galenobismutite (PbBi2S4) by revPBE (remark: it relaxed far from the starting structure) => heat of formation -0.4 eV per atom
Tl2Te3 (space group Cc) by PBEsol => heat of formation -0.1 eV per atom [observed: Tl2Te3 (C2/c): formation enthalpy = -90.2 kJ/mol (at 298 K, by electromotive force measurements)]
tetragonal Mo5Si3 (space group I4/mcm) by revTPSS => heat of formation -0.5 eV per atom [observed: formation enthalpy = -285 kJ/mol (298 K)]
Fe2MnGa (space group Fm-3m) by r2SCAN+D4 => heat of formation -0.1 eV per atom
AsI3 (space group R-3) by MACE-MPA-0 (a learned potential that was trained on PBE), at its own relaxed structure and not DFT's => heat of formation -0.2 eV per atom [observed: formation enthalpy = -0.148 eV/atom (298 K)]
GaCl3 (space group C2/m) by optB86b-vdW => heat of formation -1.3 eV per atom [observed: formation enthalpy = -525 kJ/mol (298 K, thermochemical tables)]
Cs2W3O9(TeO3) (space group P63) by HSE06+D3 => heat of formation -2.0 eV per atom
hexagonal CuS by r2SCAN => heat of formation -0.3 eV per atom [observed: formation enthalpy = -53.1 kJ/mol (298 K)]